First-principles data

lanthanum cobalt palladium phosphide (LaCoPdP2) (P4/nmm), (110) slab, 6.2 Å thick film / r2SCAN+rVV10 / work function Φ: 3.93 eV
La2PdAgGe2 (P-6m2) / HISS / density of states within about 0.4 eV of the Fermi energy: 0.425 states/eV per atom
Ag2GeS2Te (Imm2), (010) surface, 5.9 Å film / DFT-r2SCAN / surface energy γ: 0.28 J/m²
intermetallic Ti2Pt3Ni3 (Pmmm), neutral titanium-on-platinum antisite (next to 6 Ni, 2 Pt and 4 Ti), 32-atom simulation cell / AM05 / density of states within about 0.4 eV of the Fermi energy: 0.595 states/eV per atom / spin polarisation of the electronic states near the Fermi level: 1.85 % / net spin magnetic moment per cell: 1.281 Bohr magnetons / largest local magnetic moment (spin contribution): 0.448 Bohr magnetons
cesium lead triiodide (Cmcm) / DFT-r2SCAN / mean atomic volume: 47.0 Å^3/atom; vs expt.: CsPbI3 (Pnma): volume 47.46 Å³/atom (295 K, diffraction)
Rb2KYF6 (P21/c), neutral Xe interstitial, 40-atom cell / HISS / theoretical maximum gap around the Fermi energy: 8.682 eV / theoretical E_gap (HOMO-LUMO): 8.682 eV
Mg7TiH16 (Fm-3m), neutral Ti interstitial, 24-atom cell, from the pure elements / DFT-HSE06 (remark: doubtful: it includes the strain energy of another functional's geometry) / E_form: 1.03 eV
BaAu2SiSe4(001) surface (I222), 12.4 Å thick film / PBEsol+D3(BJ) / theoretical lowest direct band-gap energy E_dir: 1.345 eV